## RbZn4P3 (P4/mmm)
strained cells' stresses (r2SCAN+rVV10) results
P-wave modulus (AMSET input): 83 GPa

## Hg2CdSe2S (Imm2)
r2SCAN+rVV10 results
shear modulus μ: 13 GPa
Young's modulus (Y): 37 GPa

## SrCaLaBiO6 (P21)
r2SCANh results
electronic dielectric constant: 3.93
wavenumber of the lowest optical phonon at the Γ point: 75 cm^-1
highest zone-centre phonon wavenumber with the longitudinal-optical (LO) correction: 648 cm^-1

## Mg16Al12Sn (I-43m)
Ziman's formula (on r2SCAN's electron-phonon coupling, with PBEsol's spin-orbit correction) results
(1/ρ)(dρ/dT) of the phonon-limited resistivity at 300 K in r2SCAN with any SOC correction: 0.370 % per K

## Ti4V3 (P21/m), (211) surface plane
r2SCAN meta-GGA results
surface energy per unit area: 2.1 J m⁻²

## Zr3SnN (Cmcm)
r2SCAN meta-GGA results
total magnetic moment per atom: 0.0 Bohr magnetons per atom

## CaPtF6 (R-3)
optB86b-vdW results
calculated density: 5.06 g/cm³
decomposition energy ΔE_d (compound minus competing phases): -89 meV atom⁻¹
experimental value: density = 4.86 g/cm³ (LiSbF6 type, powder)

## Pr2MgFeO6 (C2/m)
r2SCAN meta-GGA results
remark: 4f moments left out
total magnetic moment per atom: 0.0 Bohr magnetons per atom

## CaMg2Au4 (I4/mmm)
G0W0@r2SCAN results
G0W0 electron lifetime at 2 eV: 7.9 fs
mean free path for inelastic scattering of 2 eV electrons at the G0W0 level: 6.1 nm
mean free path for inelastic scattering of 5 eV electrons at the G0W0 level: 1.1 nm
G0W0 hole lifetime at 2 eV: 9.4 fs
hole IMFP at 2 eV (G0W0): 7.6 nm

## Nb3GaN (Cmcm)
r2SCAN meta-GGA results
average volume per atom: 15 Å³ per atom

## CaZn2As2 (P-3m1)
r2SCAN's bands fitted to HSE06's (with spin-orbit coupling) results
SOC-included HSE06 gap of the input bands: 1.13 eV

## ZrTaB4 (P6/mmm)
r2SCAN, for the best-conducting or the mean polarisation results
remark: above a zero of ε1 at 2.72 eV that is too damped to count
lowest plasmon energy ħω_p (highest-conductivity or averaged polarization): 22.24 eV

## ordered GaAs0.75P0.25 (P-43m)
HSE06 hybrid DFT results
calculated energy gap: 1.7 eV
experimental value: GaAs0.75P0.25 (alloy, F-43m): band gap = 1.72 eV (film, photoluminescence)

## YMoN3 (C2/c)
r2SCAN meta-GGA results
κ_L along a at 300 K (BTE, r2SCAN): 5.25 W/(m·K)
lattice thermal conductivity along the b axis at 300 K (BTE, r2SCAN): 4.23 W/(m·K)
κ_ph ∥ c (300 K, BTE, r2SCAN): 8.34 W/(m·K)
phonon mean free path at 50% cumulative lattice thermal conductivity at 300 K (BTE, r2SCAN): 29.4 nm
κ_L (avg., isotopically pure, 300 K, r2SCAN-BTE): 6.06 W/(m·K)
relative weight of four-phonon processes in the scattering of heat-conducting phonons at 300 K (r2SCAN Boltzmann transport): 5.0 %

## Zn4Ge2O7(O3) (Imm2), (130) surface plane
r2SCAN meta-GGA results
surface energy per unit area: 1.0 J m⁻²

## A-type neodymium(III) oxide, (01-11) surface plane
r2SCAN+rVV10 results
surface energy per unit area: 1.1 J m⁻²

## Pd8Se (I4/mmm)
r2SCAN+rVV10 results
formation energy from the elements: 0.0 eV atom⁻¹

## In4SnSe4 (Pa-3)
r2SCAN meta-GGA results
κ_L along a at 300 K (BTE, r2SCAN): 2.83 W/(m·K)
lattice thermal conductivity along the b axis at 300 K (BTE, r2SCAN): 2.83 W/(m·K)
κ_ph ∥ c (300 K, BTE, r2SCAN): 2.83 W/(m·K)
phonon mean free path at 50% cumulative lattice thermal conductivity at 300 K (BTE, r2SCAN): 192.8 nm
κ_L (avg., isotopically pure, 300 K, r2SCAN-BTE): 2.84 W/(m·K)
relative weight of four-phonon processes in the scattering of heat-conducting phonons at 300 K (r2SCAN Boltzmann transport): 7.0 %

## FeCo2B (Pnma), (110) surface plane
r2SCAN meta-GGA results
surface energy per unit area: 2.5 J m⁻²

## KSn4S8 (C2/m)
r2SCAN+rVV10 results
shear modulus μ: 13 GPa
Young's modulus (Y): 32 GPa

## K2Sn2O3 (I213)
HSE06 hybrid DFT results
calculated energy gap: 1.8 eV

## SrPo (strontium polonide) (Fm-3m)
r2SCAN meta-GGA results
κ_L along a at 300 K (BTE, r2SCAN): 6.28 W/(m·K)
lattice thermal conductivity along the b axis at 300 K (BTE, r2SCAN): 6.28 W/(m·K)
κ_ph ∥ c (300 K, BTE, r2SCAN): 6.28 W/(m·K)
phonon mean free path at 50% cumulative lattice thermal conductivity at 300 K (BTE, r2SCAN): 31.1 nm
κ_L (avg., isotopically pure, 300 K, r2SCAN-BTE): 6.29 W/(m·K)
relative weight of four-phonon processes in the scattering of heat-conducting phonons at 300 K (r2SCAN Boltzmann transport): 14.9 %

## alpha-scandium
Meep, on r2SCAN results
wire-grid polarizer extinction ratio at 365 nm: 18.1 dB
pass-axis transmittance of the wire grid at 365 nm: 62 %

## MgZn2S3 (Cmc21)
Boltzmann equation in r2SCAN results
r2SCAN BTE coherent share of κ_lat at 300 K: 0.90 %
ratio of κ_L in the most conductive direction to that in the least conductive at 300 K (Boltzmann transport, r²SCAN): 1.16
κ_lat along the lowest-conductivity axis (T = 300 K, r²SCAN): 14.5 W/(m·K)
average phonon linewidth-to-frequency ratio at 300 K from the Boltzmann transport equation with r2SCAN: 1.33 %
orientation-averaged phonon thermal conductivity at 300 K from r²SCAN Boltzmann transport calculations: 15.59 W/(m·K)

## Cd2Ga2O5 (R3m)
r2SCAN meta-GGA results
K_0: 152 GPa

## ZnBe2S3 (Fdd2)
r2SCAN+rVV10 results
formation energy from the elements: -1.1 eV atom⁻¹

## Ca2TiSnO6 (P21/c)
r2SCAN meta-GGA results
calculated density: 4.84 g/cm³
decomposition energy ΔE_d (compound minus competing phases): 9 meV atom⁻¹
cohesive energy (E_coh): 5.88 eV atom⁻¹

## MnZr2Se4 (C2/m), (001) surface
r2SCAN meta-GGA results
surface energy per unit area: 0.4 J m⁻²

## Cu2InS3 (Cc)
r2SCAN meta-GGA results
formation energy from the elements: -0.5 eV atom⁻¹

## GdCuW2O8 (P-1)
Meep, on r2SCAN+U with the gap of HSE06 results
wire-grid polarizer extinction ratio at 248 nm: 3.1 dB
pass-axis transmittance of the wire grid at 248 nm: 88 %

## Li2CoGeO4 (Pc)
r2SCAN+U results
average volume per atom: 11 Å³ per atom

## PbTi2SnO6 (Amm2)
HSE06 hybrid DFT results
calculated direct gap E_g^dir: 2.48 eV